BeZnSn2As4 (I-4) by r2SCAN+rVV10 => mean atomic volume 23.4 Å^3/atom
Pd5CuIn2 (P4/mmm) by revTPSS => mean atomic volume 15.2 Å^3/atom
SrLaZnRuO6 (Pc) by r2SCAN => mean atomic volume 12.4 Å^3/atom
rodolicoite (FePO4) by r2SCAN+U => mean atomic volume 13.8 Å^3/atom [experimental value: volume 13.62 Å³/atom (173 K, diffraction)]